According to DFT-LDA, an isolated sheet of α-germanium selenide (Pnma) (layer count 1) has an ionization potential of 4.77 eV. Experimentally, GeSe (orthorhombic (GeS-type, Pnma)) has an ionisation energy of 5.47 eV (photoemission). According to GGA-PBE, Si<sub>2</sub>GeC (P3m1) has a density of states within about 0.4 eV of the Fermi level of 0.215 states/eV per atom. At the GGA-PBEsol level, RbGdSe<sub>2</sub>(11-20) surface (R-3m) (slab thickness = 6.3 Å) shows a mean distance to the nearest neighbour of 2.928 Å, a distance between the film's outermost nuclei of 4.821 Å and a shortest distance between two atoms of 2.720 Å. At the r2SCAN meta-GGA level, Ni<sub>6</sub>In<sub>2</sub>BiSb (Pmm2) (remark: doubtful: it includes the strain energy of another functional's geometry) shows an energy of formation of 0.00 eV per atom. According to PBE+D3(BJ), an isolated sheet of Hf<sub>4</sub>PtS<sub>8</sub>Se<sub>2</sub> (Cm) (layer count 2) (remark: doubtful) has an electron affinity of 5.11 eV. According to WC, the (100) facet of white tin (tin) (slab thickness = 14.5 Å) has a density of states within about 0.2 eV of the Fermi level of 0.532 states/eV per atom. According to optB88-vdW, ScIn<sub>3</sub>O<sub>6</sub> (R3) has a computed widest gap near the Fermi level of 2.338 eV and a computed gap between filled and empty levels of 2.338 eV. At the rVV10 level, a sheet of MgSiTe3 (R3m) (1 layer) shows a density of states within about 0.2 eV of the Fermi level of 0.449 states/eV per atom. According to PET-MAD-S 1.6 (machine-learned potential), ordered MgS<sub>0.5</sub>Te<sub>0.5</sub> (P3m1) has a volume of 27.8 Å³ per atom. According to GGA-PBE, a neutral Sn-on-Se antisite defect (SnSe) (next to 2 Sn and 1 Zr) in a sheet of Sn<sub>2</sub>ZrPtS<sub>4</sub>Se<sub>4</sub> (supercell size: 36 atoms) (remark: doubtful) has a work function of 4.98 eV. At the GGA-PBEsol level, the (100) surface of orthorhombic PtSi (Pnma) (8.4 Å film) shows a work function of 5.01 eV. As measured, PtSi (Pnma) has a work function of 4.97 eV. At the WC level, titanium monosilicide (Cmmm) shows a density of states within about 0.2 eV of the Fermi level of 0.538 states/eV per atom. At the GGA-PBE level, substitutional As on the N site (AsN) (site 4 of 4) in Hf<sub>4</sub>ZrCN<sub>4</sub> (R3m) (25% As doping) shows a lattice constant a of 3.315 Å, a lattice constant c of 42.23 Å, a mean distance from the doped site to its 6 nearest neighbours of 2.731 Å and a change in volume per atom of 12.16 %. At the HSE06@PBE level, Al<sub>6</sub>SbAs<sub>5</sub>(10-10) surface (P31m) (slab thickness = 6.1 Å) shows a computed band gap of 1.38 eV. At the DFT-LDA level, CdZn<sub>2</sub>Te<sub>3</sub>(11-20) surface (P3m1) (slab thickness = 8.7 Å) shows a mean distance to the nearest neighbour of 2.598 Å, a distance between the film's outermost nuclei of 7.402 Å and a shortest distance between two atoms of 2.552 Å. According to PBE+D3(BJ), substitutional Pb on the Bi site (PbBi) in K<sub>3</sub>BiO<sub>3</sub> (P2<sub>1</sub>3) (1-in-4 replacement) (remark: doubtful: it includes the strain energy of another functional's geometry) has a substitution energy of 1.46 eV. At the GGA-PBE level, GaScAlBN<sub>4</sub> (Aem2) shows a mean electron mass of 1.12 electron masses. According to MACE-MPA-0 (machine-learned potential), SnPbGe2Se4 (P4/mmm) has an energy of formation of -0.31 eV per atom. At the GGA-PBE level, Ge<sub>2</sub>Sn (P-3m1) shows a computed band gap of 0.00 eV. According to GGA-PBE, substitutional Pb on the Ga site (PbGa) in monoclinic GaAlO<sub>3</sub> (25% Pb doping) has a lattice constant a of 12.39 Å, a lattice constant b of 3.056 Å, a lattice constant c of 6.000 Å, a mean distance from the doped site to its 4 nearest neighbours of 2.147 Å and a change in volume per atom of 7.492 %. At the GGA-PBE level, PtCuAl<sub>3</sub>(11-20) surface (P3m1) (slab thickness = 4.2 Å) shows a density of states within about 0.2 eV of the Fermi level of 0.396 states/eV per atom. According to GGA-PBE, SrAg<sub>2</sub> (Imma) (remark: doubtful: it includes the strain energy of another functional's geometry) has an energy of formation of -0.31 eV per atom. According to GGA-PBE, Co<sub>2</sub>AgCu(110) surface (P4mm) (slab thickness = 7.6 Å) has a computed band gap of 0.00 eV. At the PET-MAD-S 1.6 (machine-learned potential) level, indium antimonide-I shows a volume of 35.0 Å³ per atom. Measurements on it find a volume of 33.85 Å³/atom (diffraction).